When C14H10N4O4 (P-1) is measured, a = 3.684, b = 7.582, c = 12.451 Å (single crystal, 298 K, single-crystal X-ray diffraction, on the paper's own axes). Within HSE06+D3, C14H10N4O4 (P-1) (at 1 GPa) is found to have a lattice parameter a of 3.605 angstrom, a b-axis lattice constant of 7.402 angstrom, a length of lattice vector c of 12.09 angstrom, a calculated density of 1.583 g/cm^3, a mean nearest-neighbour distance of 1.138 angstrom and a shortest N–neighbor distance in the first coordination shell of 1.153 angstrom.
Within LDA, RuRbCsCl4Br2 (I-4m2, #119) (remark: doubtful: it includes the strain energy of another functional's geometry) is found to have an enthalpy of formation of -1.4 eV/atom.
dicalcium ruthenate (Ca2RuO4) (Cmce, #64) (under 8 GPa) was studied in r²SCAN, where its lattice parameter a equals 12.39 angstrom, its b-axis lattice constant equals 5.191 angstrom, its length of lattice vector c equals 5.193 angstrom, its calculated density equals 4.876 g/cm^3 and its mean nearest-neighbour distance equals 2.042 angstrom.
Within r²SCAN, Ni2ZrGe3 (I4/mmm, #139) is found to have a volume per atom of 15 Å³/atom.
Ni4CuAl3 (P4/mmm) was studied in MS-B86bl, where its electronic density of states near the Fermi level (within about 0.2 eV) equals 0.515 states/eV per atom.
GaRu2V (Fm-3m, #225) was studied in WC, where its electronic density of states near the Fermi level (within about 0.4 eV) equals 0.335 states/eV per atom.
Within OFR2, W4Nb5 (P-3m1, #164) is found to have a volume per atom of 17 Å³/atom.
Within SCAN, Co6PtNi (Pmm2) (remark: doubtful: it includes the strain energy of another functional's geometry) is found to have an enthalpy of formation of -0.1 eV/atom.
Within r²SCAN, FrKNaP (P-3m1) is found to have a volume per atom of 38 Å³/atom.
Within MACE-MPA-0 (machine-learned potential), Ta5Cr (P-3m1) (remark: without LO-TO splitting) is found to have a highest phonon wavenumber at q = 0 (without LO–TO splitting) of 181 cm^-1.
Within HSE06, Pb2MgSn3S6 (C2/m) is found to have a calculated smallest direct gap of 0.836 eV, a hole effective mass (harmonic mean over directions) of 0.176 m0 and a median optical excitation energy of 3.203 eV.
Within rev-vdW-DF2, hafnium diselenide (HfSe2) (P63/mmc, #194) is found to have an electronic density of states near the Fermi level (within about 0.2 eV) of 0.177 states/eV per atom, a polycrystalline shear modulus in the Voigt-Reuss-Hill approximation of 17.54 GPa, a Young's modulus (Voigt–Reuss–Hill average) of 45.47 GPa, a structural energy difference relative to the Pnma form of -22.91 meV per atom and a Voigt-Reuss-Hill Poisson ratio ν_VRH of 0.296.
gadolinium dicarbide (GdC2) (C2/c, #15) was studied in PET-OMat-S (machine-learned potential), where its bulk modulus K equals 88 GPa.
Within r²SCAN, CdZnTe2 (P-4m2, #115) (under uniaxial strain of +3% in the [110] direction) is found to have a m_e* of 0.10 m0.
lacunar spinel GaTi4S8 was studied in LDA+SOC, where its calculated energy band gap equals 0.0 eV.
PtCoLaSi2 (P4/nmm, #129) (constrained to the LaIrPtSi2 lattice) was studied in r²SCAN, where its speed of sound (shear waves, polycrystal) equals 2.571 km s⁻¹ and its θ_D^el equals 326.6 K.